DFT results

| compound | space group | functional | result | experimental value |
|---|---|---|---|---|
| orthorhombic AuCaSr₂ | Pnma | PET-OMAD-S (machine-learned potential) | shear modulus (Hill average) 10.52 GPa; Young's modulus (Hill average) 27.15 GPa; Poisson's ratio (Hill average) 0.290; longitudinal speed of sound in a polycrystal 2.753 km/s; transverse speed of sound in a polycrystal 1.497 km/s; elastic Debye temperature 149.9 K | - |
| Lu2Rh5B4 | Fmmm | PET-OMAD-S (machine-learned potential) | shear modulus (Hill average) 75.18 GPa; Young's modulus (Hill average) 198.5 GPa; highest zone-centre vibration of the computed cell 768.0 cm⁻¹; Poisson's ratio (Hill average) 0.320; longitudinal speed of sound in a polycrystal 5.189 km/s; transverse speed of sound in a polycrystal 2.667 km/s | - |
| cubic Sc₄P₃Se | Pm3̄m | MACE-MPA-0 (machine-learned potential) | shear modulus (Hill average) 71.04 GPa; Young's modulus (Hill average) 171.1 GPa; elastic constant C11 231.8 GPa; elastic constant C12 28.84 GPa; elastic constant C44 55.76 GPa; highest zone-centre vibration of the computed cell 304.8 cm⁻¹ | - |
| ZnTeO3 | Pnma | DFT (PBEsol) | shear modulus (Hill average) 48.71 GPa; Young's modulus (Hill average) 126.5 GPa; Poisson's ratio (Hill average) 0.298; longitudinal speed of sound in a polycrystal 5.014 km/s; transverse speed of sound in a polycrystal 2.690 km/s; elastic Debye temperature 391.8 K | - |
| rhombohedral AlRu₄Ta₃ | R3̄m | MACE-MPA-0 (machine-learned potential) | shear modulus (Hill average) 63.20 GPa; Young's modulus (Hill average) 175.0 GPa; elastic constant C11 365.8 GPa; elastic constant C12 206.6 GPa; elastic constant C13 189.4 GPa; elastic constant C33 375.0 GPa | - |
| Y4Ag | I4/mmm | SevenNet-l3i5 (machine-learned potential) | shear modulus (Hill average) 18.14 GPa; Young's modulus (Hill average) 48.17 GPa; elastic constant C11 70.50 GPa; elastic constant C12 33.75 GPa; elastic constant C13 37.50 GPa; elastic constant C33 61.56 GPa | - |
| orthorhombic ordered Rb₀.₅Na₀.₅Mg₀.₅Cd₀.₅Bi | Pmm2 | r2SCAN meta-GGA | shear modulus (Hill average) 9.49 GPa; Young's modulus (Hill average) 24.12 GPa; energy of mixing from RbNaMg2Bi2 and RbNaCd2Bi2 in the P4mm structure -5.984 meV/atom; Poisson's ratio (Hill average) 0.271; longitudinal speed of sound in a polycrystal 2.367 km/s; transverse speed of sound in a polycrystal 1.327 km/s | - |
| Co5NiCu10 | Amm2 | PET-OMat-S (machine-learned potential) | shear modulus (Hill average) 58.98 GPa; Young's modulus (Hill average) 157.5 GPa; highest zone-centre vibration of the computed cell 270.8 cm⁻¹; energy of mixing from Ni3Cu5 and Co3Cu5 in the Fmmm structure 9.501 meV/atom; Poisson's ratio (Hill average) 0.336; longitudinal speed of sound in a polycrystal 5.163 km/s | - |
| tetragonal Mn₄TiTe₄ | I4/m | MACE-MPA-0 (machine-learned potential) | shear modulus (Hill average) 23.05 GPa; Young's modulus (Hill average) 58.46 GPa; elastic constant C11 60.88 GPa; elastic constant C12 40.98 GPa; elastic constant C13 23.01 GPa; elastic constant C33 82.58 GPa | - |
| monoclinic ordered In₀.₆Al₀.₃Ga₀.₁P₀.₄As₀.₆ | Pm | MACE-MPA-0 (machine-learned potential) | shear modulus (Hill average) 27.03 GPa; Young's modulus (Hill average) 71.15 GPa; highest zone-centre vibration of the computed cell 353.7 cm⁻¹; energy of mixing from In3Ga2P2As3 and In3Al2P2As3 in the R3m structure -2.305 meV/atom; Poisson's ratio (Hill average) 0.316; Vickers hardness (empirical estimate) 4.082 GPa | - |
| FeCoB2 | P21/c | PET-OMat-S (machine-learned potential) | shear modulus (Hill average) 146.5 GPa; Young's modulus (Hill average) 374.9 GPa; highest zone-centre vibration of the computed cell 710.5 cm⁻¹; Poisson's ratio (Hill average) 0.279; longitudinal speed of sound in a polycrystal 8.136 km/s; transverse speed of sound in a polycrystal 4.502 km/s | - |
| monoclinic Pd₃NiY₄As₄ | Pm | SevenNet-l3i5 (machine-learned potential) | shear modulus (Hill average) 38.45 GPa; Young's modulus (Hill average) 102.9 GPa; highest zone-centre vibration of the computed cell 191.3 cm⁻¹; Poisson's ratio (Hill average) 0.338; longitudinal speed of sound in a polycrystal 4.586 km/s; transverse speed of sound in a polycrystal 2.266 km/s | - |
| tetragonal ordered Ir₂Mg₀.₅Zn₀.₅Al | I4/mmm | MACE-MPA-0 (machine-learned potential) | shear modulus (Hill average) 111.7 GPa; Young's modulus (Hill average) 285.9 GPa; highest zone-centre vibration of the computed cell 353.7 cm⁻¹; energy of mixing from Ir2ZnAl and Ir2MgAl in the P4/mmm structure -3.817 meV/atom; Poisson's ratio (Hill average) 0.279; longitudinal speed of sound in a polycrystal 5.192 km/s | - |
| triclinic IrSc₅LuO₁₂ | P1 | MACE-MPA-0+D3(BJ) (machine-learned potential) | shear modulus (Hill average) 67.75 GPa; Young's modulus (Hill average) 178.5 GPa; highest zone-centre vibration of the computed cell 673.5 cm⁻¹; energy of mixing from Sc6IrO12 and Lu6IrO12 in the R-3 structure 1.999 meV/atom; Poisson's ratio (Hill average) 0.318; longitudinal speed of sound in a polycrystal 6.556 km/s | - |
| monoclinic Ti₇C₂N₅ | C2/m | SevenNet-0 (machine-learned potential) | shear modulus (Hill average) 153.5 GPa; Young's modulus (Hill average) 390.6 GPa; Poisson's ratio (Hill average) 0.273 | - |
| monoclinic ordered Zr₂Ni₄Al₀.₅Ga₀.₅Sb | C2/m | SevenNet-l3i5 (machine-learned potential) | shear modulus (Hill average) 42.49 GPa; Young's modulus (Hill average) 116.2 GPa; highest zone-centre vibration of the computed cell 330.4 cm⁻¹; energy of mixing from Zr2Ni4GaSb and Zr2Ni4AlSb in the P-3m1 structure -0.017 meV/atom; Poisson's ratio (Hill average) 0.368; longitudinal speed of sound in a polycrystal 5.079 km/s | - |
| CsNa2Bi | P-3m1 | DFT (PBEsol) | shear modulus (Hill average) 7.41 GPa; Young's modulus (Hill average) 18.31 GPa; elastic constant C11 27.74 GPa; elastic constant C12 9.70 GPa; elastic constant C13 5.74 GPa; elastic constant C33 13.72 GPa | - |
| wurtzite InAs | P6₃mc | r2SCAN meta-GGA | shear modulus (Hill average) 28.39 GPa; Young's modulus (Hill average) 73.15 GPa; elastic constant C11 99.24 GPa; elastic constant C12 42.06 GPa; elastic constant C13 29.97 GPa; elastic constant C33 115.3 GPa | InAs (F-43m): shear modulus = 29.5 GPa (isotropic average of measured elastic constants), Young's modulus = 76 GPa (polycrystal) |
| HgZn2Se3 | Cc | Stillinger-Weber (force field) | shear modulus (Hill average) 24.45 GPa; Young's modulus (Hill average) 64.73 GPa; Poisson's ratio (Hill average) 0.324; longitudinal speed of sound in a polycrystal 3.818 km/s; transverse speed of sound in a polycrystal 1.949 km/s; elastic Debye temperature 224.0 K | - |
| trigonal Al₂MoTi₃ | P3̄m1 | MACE-MPA-0 (machine-learned potential) | shear modulus (Hill average) 63.35 GPa; Young's modulus (Hill average) 165.9 GPa; elastic constant C11 242.9 GPa; elastic constant C12 120.3 GPa; elastic constant C13 77.17 GPa; elastic constant C33 267.8 GPa | - |
| chalcopyrite GaAgS₂ | I4̄2d | DFT-LDA | shear modulus (Hill average) 23.07 GPa; Young's modulus (Hill average) 63.10 GPa; elastic constant C11 101.6 GPa; elastic constant C12 72.51 GPa; elastic constant C13 68.50 GPa; elastic constant C33 93.32 GPa | shear modulus = 19 GPa, Young's modulus = 52 GPa, C11 = 87.9 GPa (tetragonal, single crystal, 298 K), C12 = 58.4 GPa (chalcopyrite, Brillouin scattering), C13 = 59.2 GPa (chalcopyrite, Brillouin scattering), C33 = 75.8 GPa (tetragonal, single crystal, 298 K) |
| Ni4CuSn | C2/m | MACE-MPA-0 (machine-learned potential) | shear modulus (Hill average) 57.69 GPa; Young's modulus (Hill average) 153.6 GPa; Poisson's ratio (Hill average) 0.332; longitudinal speed of sound in a polycrystal 4.968 km/s; transverse speed of sound in a polycrystal 2.493 km/s; elastic Debye temperature 359.3 K | - |
| orthorhombic AgHfSc | Pnma | MACE-MPA-0 (machine-learned potential) | shear modulus (Hill average) 37.93 GPa; Young's modulus (Hill average) 98.66 GPa; Poisson's ratio (Hill average) 0.300; longitudinal speed of sound in a polycrystal 3.908 km/s; transverse speed of sound in a polycrystal 2.087 km/s; elastic Debye temperature 251.3 K | - |
| orthorhombic Ca₂SiSe₄ | Cmmm | DFT (PBEsol) | shear modulus (Hill average) 26.08 GPa; Young's modulus (Hill average) 65.07 GPa; Poisson's ratio (Hill average) 0.247; longitudinal speed of sound in a polycrystal 4.529 km/s; transverse speed of sound in a polycrystal 2.624 km/s; elastic Debye temperature 290.6 K | - |